Computed values

crystal & space group & case & lab value & theory & remark & result \\
\hline
AgAuAlAsS$_{4}$ & P1, triclinic & - & - & DFT-PBEsol & doubtful & orientationally averaged electronic relative permittivity ε$_{r}$,∞ 9.810; directionally averaged long-wavelength refractive index 3.132 \\
InAl$_{3}$N$_{4}$ & Amm2, orthorhombic & - & - & DFT (r2SCAN) & - & lowest zone-centre optic mode frequency (negative when imaginary) 136.6 cm⁻¹; orientation-averaged phonon thermal conductivity at 300 K 82.77 W/m·K; κ$_{l}$,avg (300 K, no isotope scattering) 83.29 W/m·K \\
YTiNi$_{4}$Ga$_{2}$ & P$\bar{6}$m2, hexagonal & - & - & DFT-PBEsol & - & elastic stiffness coefficient c$_{33}$ 185.9 GPa; elastic stiffness coefficient c$_{44}$ 37.74 GPa; ν (Hill average) 0.331; polycrystalline longitudinal elastic wave velocity v$_{l}$ 5.230 km/s; shear sound speed (polycrystalline) 2.627 km/s; Debye temperature (elastic) 361.3 K \\
SrCaCdAsSb & Cmc2$_{1}$, orthorhombic & [100] axis strained uniaxially by -2% & - & hybrid DFT (HSE06) & - & cell volume per atom 29.5 Å³/atom \\
TiS$_{3}$ & Cmcm, orthorhombic & +1.5% (010) biaxial strain & unstrained TiS3 (P21/m): volume 18.12 Å³/atom (293 K, diffraction) & HSE06+D3(BJ) & - & cell volume per atom 17.9 Å³/atom \\
chalcopyrite AgGaS$_{2}$ & I$\bar{4}$2d, tetragonal & -4.5% (001) biaxial strain, out-of-plane dimension fixed & unstrained AgGaS2 (I-42d): band gap 2.73 eV & MS0 & - & calculated band gap 1.73 eV \\
CdHg$_{4}$Te$_{5}$ & Imm2, orthorhombic & - & - & PET-OMat-S (machine-learned potential) & - & lowest zone-centre optic mode frequency (negative when imaginary) 24.06 cm⁻¹ \\
Ru$_{2}$AuAl$_{3}$ & P4/mmm, tetragonal & - & - & PET-OMat-S (machine-learned potential) & - & lowest zone-centre optic mode frequency (negative when imaginary) 72.31 cm⁻¹ \\
Rb$_{2}$VF$_{4}$ & I4/mmm, tetragonal & - & - & r2SCAN+D3(BJ) & - & calculated band gap 1.89 eV \\
AgGaSeTe & Cc, monoclinic & under an applied pressure of 3 GPa & - & WC & - & calculated band gap 0.36 eV \\
NaBaSF & P4/nmm, tetragonal & [001] axis strained uniaxially by +2.4% & - & PBEsol+D3(BJ) & - & calculated direct band gap 3.396 eV \\
La$_{2}$IrNi & R3m, rhombohedral & - & - & HSEsol & - & calculated band gap 0.00 eV \\